We ran r²SCAN on CeMoIr4Si2 (space group Immm) and found that its maximum local magnetic moment is 0.61 μB, its magnetization is 0.00 T, its magnitude of the spin polarisation of the Fermi-level density of states is 0.0 % and its energy by which FM order is favored over the best competing order is -1 meV per magnetic atom.

We ran r²SCAN on Sr4Fe2Ti2O11 (space group Cc) and found that its maximum local magnetic moment is 3.74 μB, its magnetization is 0.00 T and its energy by which FM order is favored over the best competing order is -245 meV per magnetic atom.

When Fe4CoRh3 (space group Im-3m) is calculated with r²SCAN, the maximum local magnetic moment is 3.36 μB, the magnetization is 2.01 T, the magnitude of the spin polarisation of the Fermi-level density of states is 71 % and the energy by which FM order is favored over the best competing order is 98 meV per magnetic atom.

When FeV2Se4 (space group I-4m2) is calculated with r2SCAN+rVV10, the maximum local magnetic moment is 3.50 μB, the magnetization is 0.00 T, the magnitude of the spin polarisation of the Fermi-level density of states is 99 % and the energy by which FM order is favored over the best competing order is -85 meV per magnetic atom.

When vanadium(IV) oxide (space group Pmn21) is calculated with r2SCAN+U, the maximum local magnetic moment is 0.82 μB, the magnetization is 0.39 T and the energy by which FM order is favored over the best competing order is 10.9 meV per magnetic atom.

When chromium ferrite (space group Imma) is calculated with r2SCAN+U, the maximum local magnetic moment is 3.98 μB, the magnetization is 0.31 T and the energy by which FM order is favored over the best competing order is -76.5 meV per magnetic atom. Experimentally, Fe2CrO4 (Fd-3m) has a saturation moment per atom of 0.286 μB.

We ran r2SCAN+U on Tl2NiMnO6 (space group R3) and found that its maximum local magnetic moment is 2.77 μB, its magnetization is 0.52 T and its energy by which FM order is favored over the best competing order is 16 meV per magnetic atom.

When NiAs-type CrTe (space group P63/mmc) is calculated with r²SCAN, the maximum local magnetic moment is 3.86 μB, the magnetization is 0.98 T, the magnitude of the spin polarisation of the Fermi-level density of states is 100 % and the energy by which FM order is favored over the best competing order is 88 meV per magnetic atom. When it is measured, the ordered moment is 2.45 μB (NiAs type, for Cr) and the saturation magnetisation is 0.31 T (NiAs type, 293 K).

We ran r²SCAN on Na3Tc2PdAs3 (space group P21/m) (remark: the magnetic order is undecided) and found that its maximum local magnetic moment is 0.52 μB, its magnetization is 0.06 T, its magnitude of the spin polarisation of the Fermi-level density of states is 6 % and its energy by which FM order is favored over the best competing order is 1.2 meV per magnetic atom.

We ran r2SCAN+U on Mn2Fe6O11 (space group P1) and found that its maximum local magnetic moment is 3.91 μB, its magnetization is 0.00 T and its energy by which FM order is favored over the best competing order is -192 meV per magnetic atom.

When nickel diiodide (space group Pnma) is calculated with r2SCAN+rVV10, the maximum local magnetic moment is 1.37 μB, the magnetization is 0.00 T and the energy by which FM order is favored over the best competing order is -55 meV per magnetic atom. Experiment gives NiI2 (R-3m) an ordered moment of 1.6 μB (for Ni, 4.2 K, neutron diffraction).

We ran r2SCAN+rVV10 on SrEuMgH6 (space group P3m1) and found that its maximum local magnetic moment is 6.71 μB, its magnetization is 0.78 T and its energy by which FM order is favored over the best competing order is 2 meV per magnetic atom.

When barium rhodate (space group Pm-3m) is calculated with PBEsol, the maximum local magnetic moment is 0.59 μB, the magnetization is 0.22 T, the magnitude of the spin polarisation of the Fermi-level density of states is 48 % and the energy by which FM order is favored over the best competing order is 13 meV per magnetic atom.

When ThFe2Br (space group P-3m1) is calculated with r2SCAN+rVV10 (remark: the magnetic order is undecided), the maximum local magnetic moment is 2.75 μB, the magnetization is 0.53 T, the magnitude of the spin polarisation of the Fermi-level density of states is 35 % and the energy by which FM order is favored over the best competing order is 0.0 meV per magnetic atom.

We ran r2SCAN+rVV10 on KMnBr3 (space group Pnma) and found that its maximum local magnetic moment is 4.44 μB, its magnetization is 0.00 T and its energy by which FM order is favored over the best competing order is -3 meV per magnetic atom.

When TiMn3P2 (space group P21/m) is calculated with r²SCAN (remark: the magnetic order is undecided), the maximum local magnetic moment is 3.39 μB, the magnetization is 0.00 T, the magnitude of the spin polarisation of the Fermi-level density of states is 0.0 % and the energy by which FM order is favored over the best competing order is -5 meV per magnetic atom.

We ran r²SCAN on Mo6ReMn (space group I4/mmm) and found that its maximum local magnetic moment is 3.25 μB, its magnetization is 0.21 T, its magnitude of the spin polarisation of the Fermi-level density of states is 10 % and its energy by which FM order is favored over the best competing order is 118.1 meV per magnetic atom.

We ran r²SCAN on MnIr3Pt2Cu2 (space group P4/mmm) and found that its maximum local magnetic moment is 3.93 μB, its magnetization is 0.00 T, its magnitude of the spin polarisation of the Fermi-level density of states is 0.0 % and its energy by which FM order is favored over the best competing order is -175.8 meV per magnetic atom.

We ran r²SCAN on Tl3FeCl5 (space group I4/mcm) and found that its maximum local magnetic moment is 3.38 μB, its magnetization is 0.00 T and its energy by which FM order is favored over the best competing order is 0.0 meV per magnetic atom.

We ran r2SCAN+U on SrCo(TeO3)2 (space group P21/c) and found that its maximum local magnetic moment is 2.60 μB, its magnetization is 0.00 T and its energy by which FM order is favored over the best competing order is -12.1 meV per magnetic atom.

We ran r2SCAN+D4 on Ti4Nb2C3I6 (space group C2/m) and found that its maximum local magnetic moment is 0.19 μB, its magnetization is 0.04 T, its magnitude of the spin polarisation of the Fermi-level density of states is 2 % and its energy by which FM order is favored over the best competing order is 3 meV per magnetic atom.

We ran r²SCAN on rhodium orthovanadate (space group C2/m) (remark: the magnetic order is undecided) and found that its maximum local magnetic moment is 0.16 μB, its magnetization is 0.03 T, its magnitude of the spin polarisation of the Fermi-level density of states is 40 % and its energy by which FM order is favored over the best competing order is 2.5 meV per magnetic atom.

We ran r2SCAN+U on Fe4F13 (space group Cm) and found that its maximum local magnetic moment is 4.07 μB, its magnetization is 0.05 T and its energy by which FM order is favored over the best competing order is -157 meV per magnetic atom.

When Cr2OCl2 (space group C2/m) is calculated with r2SCAN+rVV10, the maximum local magnetic moment is 3.00 μB, the magnetization is 0.00 T and the energy by which FM order is favored over the best competing order is -175 meV per magnetic atom.

When SrMn2N2 (space group P-3m1) is calculated with PBE, the maximum local magnetic moment is 2.46 μB, the magnetization is 0.00 T, the magnitude of the spin polarisation of the Fermi-level density of states is 0.0 % and the energy by which FM order is favored over the best competing order is -182 meV per magnetic atom.

We ran r2SCAN+U on LiCoMnO4 (space group Imma) and found that its maximum local magnetic moment is 2.66 μB, its magnetization is 0.00 T and its energy by which FM order is favored over the best competing order is -1 meV per magnetic atom.

When MnFeO3 (space group R-3) is calculated with r2SCAN+U (remark: the magnetic order is undecided), the maximum local magnetic moment is 3.95 μB, the magnetization is 0.00 T and the energy by which FM order is favored over the best competing order is -114 meV per magnetic atom.

When NaNiAsO4 (space group R-3) is calculated with r²SCAN, the maximum local magnetic moment is 1.66 μB, the magnetization is 0.00 T and the energy by which FM order is favored over the best competing order is -7 meV per magnetic atom.

When MnU2O6 (space group C2/m) is calculated with r2SCAN+U, the maximum local magnetic moment is 4.37 μB, the magnetization is 0.72 T and the energy by which FM order is favored over the best competing order is 1.3 meV per magnetic atom.

When Mg2MnN2 (space group I4/mmm) is calculated with r²SCAN, the maximum local magnetic moment is 3.22 μB, the magnetization is 0.00 T, the magnitude of the spin polarisation of the Fermi-level density of states is 0.0 % and the energy by which FM order is favored over the best competing order is -91 meV per magnetic atom.

We ran r²SCAN on Cu2IrO3 (space group C2/m) and found that its maximum local magnetic moment is 0.74 μB, its magnetization is 0.16 T, its magnitude of the spin polarisation of the Fermi-level density of states is 87 % and its energy by which FM order is favored over the best competing order is 17 meV per magnetic atom.

We ran r2SCAN+rVV10 on LaMnSnH (space group P4/nmm) and found that its maximum local magnetic moment is 4.06 μB, its magnetization is 0.00 T, its magnitude of the spin polarisation of the Fermi-level density of states is 0.0 % and its energy by which FM order is favored over the best competing order is -186 meV per magnetic atom.